r²SCAN predicts that Cs1 Fr3 H4 Pt2 [Amm2] has an average volume per atom of 27 Å^3/atom.

MS2 gives Sr4 Zn1 [Pm-3m] an average volume per atom of 50 Å^3/atom.

TPSS gives tetragonal Pt2Si an average volume per atom of 16 Å^3/atom. In the lab, it shows a volume of 15.49 Å³/atom (diffraction).

PET-OMat-S (machine-learned potential) gives B11 TiAu (+0.8% uniaxial strain along [001]) an average volume per atom of 17 Å^3/atom. Experimentally, unstrained TiAu (Pm-3m) has a volume of 17.23 Å³/atom (diffraction).